Computed values

Task: estimate the GGA-PBE result for MgAg$_{3}$ in Cmmm, orthorhombic.
Answer: a-axis lattice constant 6.041 Å, b-axis length 7.715 Å and cell length c 3.112 Å

Task: estimate the r²SCAN result for Mg$_{3}$SSe$_{2}$ in P3m1, trigonal.
Answer: a-axis lattice constant 4.130 Å, cell length c 10.13 Å, ρ 2.918 g cm⁻³, average nearest-neighbor distance 2.507 Å and shortest interatomic distance 2.448 Å

Q: What does GGA-PBEsol give for CoCuAl in F$\bar{4}$3m, cubic?
A: The a-axis lattice constant is 5.465 Å.

Task: estimate the GGA-PBEsol result for Nb substituting for Hf in Hf2CO in R-3m (1 in 14).
Answer: a-axis lattice constant 3.219 Å, cell length c 15.83 Å, mean dopant-site bond length (CN = 6) 2.308 Å and ΔV/V (per-atom volumes) -0.452 %

Q: What does PBE+D3(BJ) give for WSTe in P-3m1?
A: The a-axis lattice constant is 3.321 Å, the cell length c is 12.98 Å, the ρ is 9.201 g cm⁻³, the average nearest-neighbor distance is 2.523 Å and the average spacing between neighboring layers is 6.489 Å.

Task: estimate the GGA-PBEsol result for Hf2GeSi3 in C2.
Answer: a-axis lattice constant 5.051 Å, b-axis length 8.618 Å, cell length c 5.128 Å, ρ 8.784 g cm⁻³, average nearest-neighbor distance 2.644 Å and average distance from Hf to its 10 nearest neighbors 2.811 Å

Task: estimate the r²SCAN result for substitutional Hf in hexagonal close-packed Zr (4.17% Hf substitution).
Answer: a-axis lattice constant 3.244 Å, cell length c 5.142 Å, mean dopant-site bond length (CN = 12) 3.201 Å and ΔV/V (per-atom volumes) -0.316 %

Q: What does GGA-PBEsol give for hexagonal-diamond Ge?
A: The a-axis lattice constant is 4.007 Å and the cell length c is 6.611 Å.
As measured, Ge (P63/mmc) has a = 3.986, c = 6.577 Å (nanostructure, synchrotron X-ray diffraction).

Q: What does GGA-PBE give for a substitutional Te impurity at the As site (site 4 of 5) in Ga$_{5}$AlPAs$_{5}$ in P3m1, trigonal (20% Te substitution)?
A: The a-axis lattice constant is 4.064 Å, the cell length c is 20.67 Å, the mean dopant-site bond length (CN = 4) is 2.736 Å and the ΔV/V (per-atom volumes) is 6.224 %.

Q: What does GGA-PBE give for a substitutional Cl impurity at the S site in Al$_{2}$S$_{3}$ in R$\bar{3}$c, rhombohedral (1/18 substitution)?
A: The a-axis lattice constant is 6.098 Å, the cell length c is 16.63 Å, the mean dopant-site bond length (CN = 4) is 2.640 Å and the ΔV/V (per-atom volumes) is 1.471 %.

Task: estimate the r²SCAN result for Ba2ZnGe2O7 in P-421m.
Answer: a-axis lattice constant 8.372 Å and cell length c 5.573 Å

Task: estimate the r²SCAN result for NiP2O6 in C2/c.
Answer: a-axis lattice constant 11.59 Å, b-axis length 8.204 Å and cell length c 9.840 Å